* Sc2Te3 (R-3): HISS theoretical energy gap 1.28 eV
* L12 AuCu3(311) surface, 4.5 Å film: vdW-DF3-opt2 theoretical energy gap 0.00 eV; vs expt.: bulk AuCu3 (Pm-3m): band gap 0 eV (a metal, no gap)
* TiAuAl (F-43m): EV93 theoretical energy gap 0.69 eV
* delafossite AgInO2: PBE0 theoretical energy gap 2.33 eV; vs expt.: band gap 2.05 eV (3-layer polytype, powder, diffuse reflectance)
* Pd5In2Ge(100) surface (Pbam), 5.6 Å film: v2-sregTM theoretical energy gap 0.00 eV
* Sc4PdNi2Zn(10-10) surface (R-3m), 5.2 Å film: HSE06 theoretical energy gap 0.00 eV
* HfZr2TiTe8 (P2/m), two-dimensional (2D) nanosheet, 1 layer: HSE06+D3(BJ) theoretical energy gap 0.00 eV
* LaCuS2 (R-3m): PBEsol0 theoretical energy gap 3.99 eV
* GdAgSi(10-10) surface (P-62m), 18.1 Å film: PBEsol theoretical energy gap 0.00 eV
* Sr2NbO4 (I4/mmm): HSE06 theoretical energy gap 0.00 eV
* Ba4Bi2S(010) surface (C2/m), 9.6 Å film: HISS+SOC theoretical energy gap 0.32 eV
* ThS2(111) surface (Fm-3m), 11.4 Å film: HSE06 theoretical energy gap 3.47 eV
* InGa2B2Sb5(11-20) surface (R3m), 8.2 Å film: HSE06 theoretical energy gap 0.74 eV
* HgGa4P4Se (R3m): HISS+SOC theoretical energy gap 1.93 eV
* ZrSe2 (Pca21): HSE06 theoretical energy gap 1.32 eV; vs expt.: ZrSe2 (1T, P-3m1): band gap 1.1 eV
* FePt2Ni, slab cut parallel to the (100) plane, about 9 Å thick, with Ru for the outermost Fe: HSE06 theoretical energy gap 0.00 eV
* FeCo4Ge, slab cut parallel to the (100) plane, about 15 Å thick (on the ordered crystal's own axes): HSE06 theoretical energy gap 0.00 eV
* Sr2NF, (001) film, about 13 Å thick, with Cl for the outermost F: HISS+SOC theoretical energy gap 2.59 eV
* β-Co2As2O7(110) surface, 9.9 Å film: HISS theoretical energy gap 5.03 eV
* La2Y2AlGa3 (P-4m2): r2SCAN theoretical energy gap 0.00 eV
* GaAlSb2 (Pmn21): GW (G₀W₀@r2SCAN) theoretical energy gap 1.14 eV
* Ga2PSb (Pmc21): PBEsol theoretical energy gap 0.15 eV
* Co2PtNi3Al6 (P2/m): HSE06 theoretical energy gap 0.00 eV
* Sr2AuAsO6 (C2/m): HSE06 theoretical energy gap 3.26 eV
* PoSbBr (P3m1), two-dimensional (2D) nanosheet, 2 layers: HISS+SOC (remark: doubtful) theoretical energy gap 0.18 eV
* BaMn2Bi2(101) surface (I4/mmm), 12.9 Å film: PBEsol+DMFT (remark: not the ground state) theoretical energy gap 0.00 eV
* Y4CSn2(100) surface (I4/mmm), 7.1 Å film: HISS theoretical energy gap 0.00 eV
* MgCN2(10-10) surface (R-3m), 4.7 Å film: HSE06 theoretical energy gap 1.01 eV
* Ru2RhAl3(10-10) surface (P-3m1), 10.9 Å film: HSE12s theoretical energy gap 0.00 eV
* TaNbRu (Fmm2): HSE06 theoretical energy gap 0.00 eV
* TaPd3, slab cut parallel to the (10-10) plane, about 14 Å thick ({10-10} on the underlying hexagonal axes): HSEsol theoretical energy gap 0.00 eV
* Y4AlCl5(010) surface (C2/m), 7.5 Å film: r2SCAN+D3(BJ)-ATM (remark: doubtful: the gap is so narrow that the bands may be crossed or inverted) theoretical energy gap 0.03 eV